First-principles data

At the AM05 level, Sn3Pb4S7 in R3m (remark: doubtful: it includes the strain energy of another functional's geometry) shows a formation energy of -0.4 eV per atom.
At the DFT-PBEsol level, vanadium at the Cr position in Pd6CrMg in Pmmm (1 of 4 replaced) shows a substitution energy of -1.1 eV.
According to DFT-PBEsol, a (100) slab of Al5Zn2Ba in Immm (8.5 Å thin film) has a work function of 3.8 eV.
At the DFT-PBEsol level, BiYO3 in R-3 shows a theoretical smallest direct gap of 2.564 eV. Measurements on BiYO3 (defective fluorite-type cubic, Fm-3m) find a smallest direct gap of 3.6 eV (film, spectroscopic ellipsometry and optical transmission).
According to DFT-HSE06, neutral interstitial B (B_i) in Pd2GdO4 in I4_1/a (28 atoms/cell) (remark: doubtful: the cells may be in different spin or electronic states, so their differences needn't come from the stated change) has a net spin moment of the cell of 28.99 μB.
According to BEEF-vdW, a (010) slab of NiLu (t ≈ 8 Å, outermost Lu atoms replaced with La) has a work function of 3.1 eV.
According to rVV10, an ultrathin sheet of ThCaI6 in C2/m (2-layer-thick film) has an electron affinity of 3.8 eV.
At the DFT-HSE06 level, the neutral Cd vacancy (V_Cd) (site 3 of 3) in ZnCdS2 in P3m1 (36 atoms/cell) (remark: doubtful: the moment doesn't fit the electron count, so bands are partly filled on this k-mesh) shows a theoretical widest gap near the Fermi level of 2.021 eV, a theoretical gap between filled and empty levels of 0.000 eV, a net spin moment of the cell of 1 μB and a largest spin moment on one atom of 0.374 μB.
According to DFT-r2SCAN, Cs at the Ba position (Cs_Ba) in double perovskite NbTmBa2O6 (1 of 8 replaced) has a spin polarisation near the Fermi level of -99.86 %, a net spin moment of the cell of 9 μB and a largest spin moment on one atom of 2.102 μB.
According to DFT-HSE06, neutral Ga on the Al site (Ga_Al) (site 5 of 6) in Al6GaP6As in R3m (42-atom cell, μi = μi(pure element)) (remark: doubtful: it includes the strain energy of another functional's geometry) has a formation energy of 0.4 eV.
At the r2SCAN+SOC level, a neutral Ag vacancy (site 2 of 4) in Pt3Ag2 in P1 (30-atom cell) shows a density of states within about 0.4 eV of the Fermi level of 0.809 states/eV per atom.
At the PBEsol+DMFT level, neutral Ga on the Cu site (Ga_Cu) (site 2 of 2) in AlGaCu2O4 in Pmma (32 atoms/cell) shows a largest lasting moment of a d shell in the paramagnet of 0.000 μB and a largest instantaneous moment of a d shell of 0.340 μB.
According to DFT-HSE06, PtIrBa6 in R-3 has a theoretical band gap of 0.0 eV.
According to DFT (LDA), a (100) slab of ZnTl2F4 in I4/mmm (8.2 Å thin film) has a surface energy of 0.4 J/m².
According to BEEF-vdW, neutral interstitial Cu (Cu_i) in MoTiSeTe3 in P-1 (24-atom cell, μi = μi(pure element)) (remark: doubtful: it includes the strain energy of another functional's geometry) has a formation energy of 0.4 eV.
According to DFT-HSE06, a (10-10) slab of GaIr3Hf3Ge2 in P-62m (5.6 Å thin film) (remark: doubtful: it includes the strain energy of another functional's geometry) has a surface energy of 2.7 J/m².
At the DFT-HSE06 level, the neutral Ge vacancy (V_Ge) (site 7 of 10) in Ge5Si2 in Cm (42-atom host supercell, Ge-rich regime) (remark: doubtful: it includes the strain energy of another functional's geometry) shows a formation energy of 3.5 eV.
At the DFT-PBEsol level, P substituting for Se in Cu5Se2O in P21/m (1 in 8) shows a substitution energy of 0.3 eV.
According to DFT-PBEsol, a (101) slab of GaTa4B in P4/mcc (9.6 Å thin film) has a theoretical band gap of 0.0 eV.
At the DFT-r2SCAN level, Al at the Co position (Al_Co) in CoC4N6 in Pnnm (1 of 4 replaced) (remark: doubtful: the cells may be in different spin or electronic states, so their differences needn't come from the stated change) shows a net spin moment of the cell of 4 μB and a largest spin moment on one atom of 1.358 μB.
According to DFT-HSE06, a (100) slab of GaRhLa in P4/nmm (8.6 Å thin film) has a theoretical band gap of 0.0 eV.
According to DFT-r2SCAN, TaPd2Cu in I4/mmm has a lattice constant a of 3.866 Å, a lattice constant c of 7.768 Å, a density of 13.08 g/cm³, a mean distance to the nearest neighbour of 2.734 Å and a shortest distance between two atoms of 2.734 Å.
According to DFT-PBEsol, Pd26Ta9Si in I4/mmm has a density of states within about 0.4 eV of the Fermi level of 0.402 states/eV per atom.
According to DFT-PBEsol, a neutral K vacancy (site 2 of 2) in K2CdPbO4 in P2/m (32-atom cell, from the pure elements) has a formation energy of 3.1 eV.